Calculated properties

At the HSE06 hybrid DFT level, Mg₄TlSb₃ in P4/mmm shows a calculated E_g of 0.51 eV. At the HSE06 hybrid DFT level, TlInBr₂ in Pmma shows a calculated E_g of 1.81 eV. At the r2SCAN meta-GGA level, alpha-PdCl2 in Pnnm shows a calculated E_g of 1.04 eV. When Bi4Si3O12 (I-43d) is measured, the optical gap is 4.35 eV (single crystal, transmission cut-off wavelength). According to DD-r2SCANH with spin-orbit coupling, bismuth orthosilicate (Bi₄Si₃O₁₂) in I-43d has a calculated E_g of 5.82 eV. Measurements on NaSbS2 (C2/c) find a band gap of 1.73 eV (monoclinic, powder, 300 K, UV-Vis diffuse reflectance). At the DD-RSH-CAM with spin-orbit coupling level, monoclinic sodium antimony disulfide in C2/c shows a calculated E_g of 1.68 eV. According to HSE06 hybrid DFT, scandium arsenate (ScAsO₄) in Cmcm has a calculated E_g of 5.98 eV. According to r2SCAN meta-GGA, Li₇Ca₂CuN₄ in Imm2 has a calculated E_g of 0.57 eV. At the r2SCAN+rVV10 level, BaFeO₂F in P6₃/mmc shows a calculated E_g of 1.47 eV. At the r2SCAN+rVV10 level, sodium holmium fluoride (NaHoF₄) in P4/nbm (remark: 4f levels left out) shows a calculated E_g of 7.78 eV. According to r2SCAN+U, Li₂LaNiO₄ in I-42m has a calculated E_g of 2.06 eV. According to HSE06 hybrid DFT, Cs2YF5 in P4/mmm has a calculated E_g of 8.19 eV. According to r2SCAN meta-GGA, IrSbP in P21212 has a calculated E_g of 0.40 eV. According to r2SCAN+rVV10, BiC₆F₃ in P3m1 has a calculated E_g of 0.07 eV. According to r2SCAN+rVV10, Tl2ZnBr4 in Pnma has a calculated E_g of 3.96 eV. At the HSE06 hybrid DFT level, Tl₂AgBiF₆ in P2₁/c shows a calculated E_g of 4.02 eV. At the r2SCAN meta-GGA level, ReSiB in I4mm shows a calculated E_g of 0.00 eV. At the DFT (PBE) level, RbNaSe in Pnma shows a calculated E_g of 1.96 eV. According to HSE06 hybrid DFT, mercury(II) tungstate (HgWO₄) in I4₁/a has a calculated E_g of 3.50 eV. According to DFT (PBE), NaHF2 in I-4m2 (no spin) has a calculated E_g of 6.33 eV. At the HSE06 hybrid DFT level, Zr₃Ir₃Bi₂Sb in Imm2 shows a calculated E_g of 1.46 eV. At the r2SCAN meta-GGA level, pyrite-type NiSe2 in Pa-3 (no spin) shows a calculated E_g of 0.00 eV. According to HSE06 hybrid DFT, CsAuC2 in P4/mmm has a calculated E_g of 2.88 eV. In the lab, CaMoO4 (I41/a) shows a band gap of 3.87 eV (powder, optical band gap). At the DFT (PBE) level, scheelite-type calcium molybdate in I4₁/a shows a calculated E_g of 3.39 eV. At the HSE06 hybrid DFT level, NaHg₂TaF₆ in Fm-3m shows a calculated E_g of 3.72 eV. Experimentally, KCu3S2 (C2/m) has a band gap of 1.46 eV (powder, UV-vis absorption). According to HSE06 hybrid DFT, KCu3S2 in C2/m has a calculated E_g of 1.50 eV. Measurements on BiO2 (C2/c) find an optical gap of 2.0 eV (at an unstated temperature). According to an optimally tuned hybrid with spin-orbit coupling, bismuth tetroxide (BiO₂) in C2/c has a calculated E_g of 2.13 eV. In experiments on GeTe (amorphous), the optical gap is 0.7 eV (amorphous). At the r2SCAN meta-GGA level, cubic GeTe in Fm-3m shows a calculated E_g of 0.19 eV. According to DFT (PBE), K2PdCl6 in Fm-3m has a calculated E_g of 1.18 eV. At the r2SCAN+D4 level, monoclinic nitrogen dioxide in P2₁/c shows a calculated E_g of 2.83 eV. According to DD-r2SCANH with spin-orbit coupling, lead fluoroiodide (PbIF) in Pnma has a calculated E_g of 3.39 eV. According to HSE06 hybrid DFT, perovskite-type AgTiO₂F has a calculated E_g of 2.77 eV. At the HSE06 hybrid DFT level, Ga₄B₉N₉Se₄ in R-3m shows a calculated E_g of 2.86 eV.